First-principles data

Crystal  Symmetry  Case  Functional  Result  measured
hexagonal PtLaSi  P-6m2, hexagonal  -  linear response in PBEsol  electron-phonon coupling λ 1.16  PtLaSi (I41md): electron–phonon coupling constant = 0.61 (polycrystal, by McMillan's formula, from Tc and the calorimetric Debye temperature)
Ra2IrH4  I4/mmm  -  DFT (PBEsol)  resistivity at 300 K of a square wire 8 nm wide, with spin-orbit coupling 36.8 μΩ cm  -
SrIn2P2  R-3m  -  DFT (r2SCAN)  net magnetic moment 0.00 μB/atom  -
orthorhombic PtYGe2  Immm, orthorhombic  -  DFT (r2SCAN)  formation energy -0.94 eV/atom  -
rhombohedral Ga2SrSb2O7  R32, rhombohedral  -  hybrid DFT (HSE06)  theoretical band gap 4.33 eV  -
tetragonal SnBaCs2Te4  I-42m, tetragonal  -  DD-r2SCANH with spin-orbit coupling  excess of the least direct gap over the band gap by DD-r2SCANH 0.29 eV  -
orthorhombic FeSc3C4  Immm, orthorhombic  -  DFT (r2SCAN)  formation energy -0.50 eV/atom  -
hexagonal BaSi2  P6/mmm, hexagonal  compare: structure  RPBE  volume in RPBE 26.15 Å³ per atom; formation energy in RPBE -0.300 eV per atom  volume = 26.87 Å³/atom (diffraction); BaSi2 (Pnma): formation enthalpy = -0.484 eV/atom (powder, Knudsen effusion vapour pressures)